r²SCAN run on KCrO2Cl2 [P-1, #2] finished: E_form = -1.82 eV per atom
r2SCAN+rVV10 run on Cs2NiI4 [P21/m, #11] finished: E_form = -1.15 eV per atom
r2SCAN+rVV10 run on CsRbO [Pnma, #62] finished: E_form = -1.12 eV per atom
HSE06 run on BaMn2As2 [I4/mmm] finished: E_form = -0.99 eV per atom
PBE run on Cs2Ag2SnS4 [Fddd] finished: E_form = -0.71 eV per atom
r²SCAN run on Lu2Ni15Zn2 [R-3m, #166] finished: E_form = -0.22 eV per atom
PBE run on Mg2Ir5B2P [P4/mbm, #127] finished: E_form = -0.47 eV per atom
HSE06 run on Ba3Zr2Os2O12 [Pn-3m] finished: E_form = -2.50 eV per atom
r²SCAN run on HfMn2 [P63/mmc, #194] finished: E_form = -0.19 eV per atom; vs measured: formation enthalpy = -60.9 kJ/mol, or -0.2104 eV/atom (powder, high-temperature direct synthesis calorimetry)
r²SCAN run on CeFe2CP [Cmcm] finished: E_form = -0.56 eV per atom
r²SCAN run on Ba2B5O9Cl [C2] finished: E_form = -2.85 eV per atom
PBE run on Cr2RhPt5 [I4/mmm, #139] finished: E_form = -0.23 eV per atom